rhombohedral MgSiO<sub>3</sub> (space group R3c), neutral vacant Mg site (Va<sub>Mg</sub>), 40-atom simulation cell, with respect to the elemental phases; PET-OMat-S (machine-learned potential); defect formation enthalpy ΔH<sub>f</sub>: 7.76 eV
ScBiSb2Te6 (space group Cm), sheet, 2 layers; r2SCAN+rVV10 (remark: doubtful); EA: 5.19 eV
CoNiCu (space group P3m1); DFT-PBE; a: 2.503 angstrom; lattice constant c: 6.211 angstrom; density: 8.925 g/cm³; nearest-neighbor distance averaged over all atoms: 2.473 angstrom; shortest nearest-neighbor distance: 2.458 angstrom
monoclinic Na<sub>3</sub>BSeS<sub>2</sub> (space group C2/c); PET-OMat-S (machine-learned potential); V/N: 22.6 Å³ per atom
monoclinic Na<sub>3</sub>BSe<sub>2</sub>S (space group Cc); DFT (LDA); V/N: 21.2 Å³ per atom
Mg5ZnO6 (space group P31m), (10-10) surface, 9.9 Å film; DFT-PBE; ionization potential (IP): 5.55 eV
PbFCl-type SmOCl, (100) facet, film 3.9 angstroms in thickness; DFT-PBEsol; nearest-neighbor distance averaged over all atoms: 2.403 angstrom; slab thickness between the outermost nuclei: 3.001 angstrom; shortest nearest-neighbor distance: 2.188 angstrom
cubic NaIn (space group Pm-3m), (110) facet, film 10.7 angstroms in thickness; DFT-PBE; electron work function: 2.78 eV
orthorhombic Al<sub>6</sub>PAs<sub>3</sub>Sb<sub>2</sub> (space group Pmm2), neutral vacant As site (Va<sub>As</sub>) (site 2 of 3), 24-site supercell; DFT (LDA); calculated energy gap between occupied and unoccupied states: 0.000 eV
RuO2 (space group Pa-3), (001) surface, 7.2 Å film; DFT-PBEsol; surface energy per unit area: 1.77 J m⁻²
HfRe2 (space group P63/mmc), (10-10) surface, 13.6 Å film; optB88-vdW; DOS within ~0.2 eV of E<sub>F</sub>: 0.764 states/eV per atom
stishovite (SiO2) (space group P42/mnm), (100) surface, 14.8 Å film; HSE06@PBE; calculated minimum direct band gap: 6.519 eV; vs lab value: bulk SiO2 (P42/mnm): optical gap = 8.75 eV (single crystal, 290 K, optical absorption threshold)
monoclinic CsSrGa<sub>4</sub>H<sub>4</sub> (space group P2/m); DFT (r2SCAN); DOS within ~0.4 eV of E<sub>F</sub>: 0.168 states/eV per atom
Ge-IV, (110) facet, 9.8 Å film with H-terminated surfaces; MACE-MPA-0 (machine-learned potential); surface formation energy with respect to the bulk and H<sub>2</sub> molecules: 0.233 J m⁻²
MnP-type NiSi, (100) facet, film 10.3 angstroms in thickness; AM05 (remark: doubtful: it includes the strain energy of another functional's geometry); surface energy per unit area: 2.53 J m⁻²
trigonal AgAlS<sub>2</sub> (space group P3m1), (11-20) facet, film 5.2 angstroms in thickness; DFT-PBE (remark: doubtful: it includes the strain energy of another functional's geometry); surface energy per unit area: 0.54 J m⁻²
gray Se; r2SCAN+D3(BJ); a: 4.325 angstrom; lattice constant c: 5.021 angstrom; vs lab value: a = 4.368, c = 4.958 Å (trigonal chain structure, x-ray diffraction)
Zr3Zn (space group P63/mmc); DFT-PBEsol; V/N: 19.9 Å³ per atom
LuSi2NbO8 (space group I-4m2), Ge substituting for Si (site 1 of 2), 1 in 8; BLYP; calculated maximum bandgap in the neighbourhood of the Fermi energy: 2.780 eV; calculated energy gap between occupied and unoccupied states: 2.780 eV
monoclinic Cu<sub>2</sub>Al<sub>3</sub> (space group C2/m), (010) facet, film 13.1 angstroms in thickness; DFT-PBEsol; DOS within ~0.2 eV of E<sub>F</sub>: 0.343 states/eV per atom
vacancy-ordered double perovskite Cs2SnCl6 (space group Fm-3m), Te substituting for Sn, 1 in 4; DFT (r2SCAN); calculated maximum bandgap in the neighbourhood of the Fermi energy: 2.705 eV; calculated energy gap between occupied and unoccupied states: 2.705 eV; vs lab value: undoped Cs2SnCl6 (cubic vacancy-ordered perovskite, Fm-3m): optical gap = 4.4 eV (powder, optical absorption)
trigonal ordered SnS<sub>0.5</sub>Se<sub>0.5</sub>Te (space group P3m1), Sb-on-Te substitution (Sb<sub>Te</sub>) (site 2 of 2), 1/8 substitution; r2SCAN+rVV10; DOS within ~0.4 eV of E<sub>F</sub>: 0.416 states/eV per atom
Ru, (0001) facet, film 4.3 angstroms in thickness; DFT (LDA) (remark: doubtful: it includes the strain energy of another functional's geometry); surface energy per unit area: 3.23 J m⁻²
orthorhombic TiMoTe<sub>4</sub> (space group Pmn2<sub>1</sub>), 2D slab, 2 monolayers; r2SCAN+rVV10 (remark: doubtful); electron work function: 5.15 eV
WC-type TaN, (11-20) facet, film 8.8 angstroms in thickness; DFT-PBE; DOS within ~0.2 eV of E<sub>F</sub>: 0.502 states/eV per atom
orthorhombic Ti<sub>2</sub>HfCN<sub>2</sub> (space group Immm), (010) facet, film 4.4 angstroms in thickness; DFT (r2SCAN); electron work function: 2.50 eV
triclinic NbOI<sub>2</sub> (space group P1), neutral vacant O site (Va<sub>O</sub>), 32-site supercell; DFT (LDA) (remark: doubtful); total magnetization of the cell: 0.000 Bohr magnetons
tetragonal La<sub>3</sub>Te<sub>2</sub>S (space group I4/mmm); r2SCAN+D3(BJ)-ATM (remark: doubtful: the cell and its end members may not have kept one structure); alloy formation enthalpy from the Fm-3m parent compounds LaTe and LaS: 62.04 meV/atom
LuF3 (space group P-3m1), (11-20) surface, 5.8 Å film; DFT (r2SCAN); nearest-neighbor distance averaged over all atoms: 2.148 angstrom; slab thickness between the outermost nuclei: 4.976 angstrom; shortest nearest-neighbor distance: 2.107 angstrom
2H-MoSe<sub>2</sub>, In-on-Mo substitution (In<sub>Mo</sub>), 25% In doping; r2SCAN+D3(BJ); a: 3.379 angstrom; lattice constant c: 13.07 angstrom; mean distance between the dopant and its 6 nearest neighbours: 2.691 angstrom; relative change in volume per atom: 5.194 %
triclinic ZrGe<sub>2</sub>Si<sub>3</sub>O<sub>12</sub> (space group P1); DFT-PBEsol (remark: doubtful: the cell and its end members may not have kept one structure); alloy formation enthalpy from the P2 parent compounds GeSiO<sub>4</sub> and ZrSiO<sub>4</sub>: 2.949 meV/atom
cubic KIn<sub>3</sub> (space group Fm-3m); RPBE; V/N: 31.9 Å³ per atom